Calculated properties

ThS in Fm-3m by vdW-DF3-opt2 => average volume per atom 23.1 Å³ per atom [lab value: volume 22.80 Å³/atom (diffraction)]
hexagonal YAlO3 in P63/mmc by RPBE => average volume per atom 12.3 Å³ per atom [lab value: volume 12.34 Å³/atom (diffraction)]
strontium carbide-I by PET-OMATPES (a learned potential that was trained on r2SCAN), at its own relaxed structure and not DFT's => average volume per atom 19.0 Å³ per atom [lab value: volume 19.09 Å³/atom (diffraction)]
L12 YPt3 in Pm-3m by revPBE+D3 => average volume per atom 16.6 Å³ per atom [lab value: volume 16.93 Å³/atom (diffraction)]
Mn₃Ta₂O₈ in I4₁/a, no. 88 by PBE+U => average volume per atom 12.5 Å³ per atom [lab value: volume 11.81 Å³/atom (100 K, diffraction)]
CePt2 in Fd-3m by r²SCAN => average volume per atom 19.5 Å³ per atom
Li₂Pd₃B in P4₃32, no. 212 by HSE06+D3 => average volume per atom 12.3 Å³ per atom [lab value: volume 12.83 Å³/atom (diffraction)]
chalcopyrite zinc germanium phosphide by LDA => average volume per atom 19.2 Å³ per atom [lab value: volume 20.05 Å³/atom (diffraction)]
AlB2-type ZrB2 in P6/mmm by revPBE => average volume per atom 10.4 Å³ per atom [lab value: volume 10.18 Å³/atom (diffraction)]
Ti₃GeC₂ in P6₃/mmc, no. 194 by rVV10 => average volume per atom 12.6 Å³ per atom
A15 vanadium-gallium in Pm-3n, no. 223 by SCAN => average volume per atom 13.8 Å³ per atom
CsSmGeSe₄ in P2₁2₁2₁, no. 19 by vdW-DF-cx => average volume per atom 30.6 Å³ per atom [lab value: volume 31.04 Å³/atom (298 K, diffraction)]